With PET-OMat-S (machine-learned potential), we obtain for MoRuSi4C6 in P3m1 a cell volume per atom of 11 Å³ per atom.
With HSE06, we obtain for PbSnRh10 in C2/m (uniaxial [100] strain of +1%) a cell volume per atom of 15 Å³ per atom.
Calculations on AlIn3P2As2 in R3m with PET-MAD-S 1.6 (machine-learned potential) yield a cell volume per atom of 26 Å³ per atom.
With MACE-MPA-0 (machine-learned potential), we obtain for HfHgLaP3 in P2_1/m a cell volume per atom of 22 Å³ per atom.
With vdW-DF-cx, we obtain for SrMgPt2Si2 in P-3m1 a cell volume per atom of 19 Å³ per atom.
Calculations on FrIBrCl in R3m with PBEsol yield a cell volume per atom of 38 Å³ per atom.
Calculations on rock-salt InAs (under biaxial strain of -1% in the (001) plane) with GFN1-xTB (tight binding) yield a cell volume per atom of 19 Å³ per atom. As measured, unstrained InAs (F-43m) has a volume of 27.79 Å³/atom (diffraction).
With LDA, we obtain for Cd5ZnSe3Te3 in P3m1 a cell volume per atom of 29 Å³ per atom.
Calculations on Au2ScHgSi2 in P-6m2 with r2SCAN+SOC yield a cell volume per atom of 18 Å³ per atom.
Calculations on AgPS in Pnma (under biaxial strain of +1.2% in the (001) plane) with HSE06 yield a cell volume per atom of 21 Å³ per atom.
With PBEsol, we obtain for CrB-type YSi (under biaxial strain of +1.5% in the (100) plane) a cell volume per atom of 21 Å³ per atom.
Calculations on Al4AgCu3Ta4 in P2/m with MACE-MPA-0 (machine-learned potential) yield a cell volume per atom of 15 Å³ per atom.
Calculations on cubic SnBaO3 in Pm-3m with HISS yield a cell volume per atom of 14 Å³ per atom. Experiment gives it a volume of 13.87 Å³/atom (diffraction).
Calculations on Rb3Sc2AlSb3H3 in R3 with LDA yield a cell volume per atom of 27 Å³ per atom.
With SCAN+rVV10, we obtain for Mo2VZr2 in R-3m a cell volume per atom of 17 Å³ per atom.
With PBEsol, we obtain for Ca2MgF6 in P-31m (uniaxial [0001] strain of -1.5%) a cell volume per atom of 13 Å³ per atom.
With GFN1-xTB (tight binding), we obtain for Ge5Sn in P-3m1 a cell volume per atom of 26 Å³ per atom.
With PBEsol, we obtain for Sb2O2S in C2/c a cell volume per atom of 19 Å³ per atom.
Calculations on Ir4SbAs3Te4 in Cm with PBEsol yield a cell volume per atom of 21 Å³ per atom.
Calculations on half-Heusler HfIrAs in F-43m with WC yield a cell volume per atom of 19 Å³ per atom.
Calculations on TlPbCsCl6 in P312 (under biaxial strain of -1% in the (11-20) plane) with LDA (remark: doubtful: it relaxed to a cell whose proportions differ from the given one's by over 8%) yield a cell volume per atom of 33 Å³ per atom.
Calculations on SnNi6Ta in P4/mmm with BEEF-vdW yield a cell volume per atom of 13 Å³ per atom.
Calculations on LiYRhBi in F-43m with PET-MAD-S 1.6 (machine-learned potential) yield a cell volume per atom of 19 Å³ per atom.
With r2SCAN+D3(BJ), we obtain for In6P3As2Sb in Pmm2 a cell volume per atom of 28 Å³ per atom.
With HSE06, we obtain for Al7Pt in P2/m a cell volume per atom of 16 Å³ per atom.
With PET-OMAD-S (machine-learned potential), we obtain for PbBaTe2 in R-3m a cell volume per atom of 38 Å³ per atom.
With r2SCAN, we obtain for Mg3SSeTe in Imm2 a cell volume per atom of 27 Å³ per atom.
Calculations on 1T-PtSe2 in P-3m1 with rVV10 yield a cell volume per atom of 22 Å³ per atom. Experiment gives it a volume of 20.18 Å³/atom (diffraction).
With r2SCAN+SOC, we obtain for VCuAg2Te4 in P-42m a cell volume per atom of 30 Å³ per atom.
Calculations on FePd2Pt in Fmmm with PBEsol yield a cell volume per atom of 14 Å³ per atom.
Calculations on PbMg3Se2Te2 in Amm2 with LDA yield a cell volume per atom of 30 Å³ per atom.
Calculations on Sn2CaSrTe2S2 in P2/m with HSE06 yield a cell volume per atom of 30 Å³ per atom.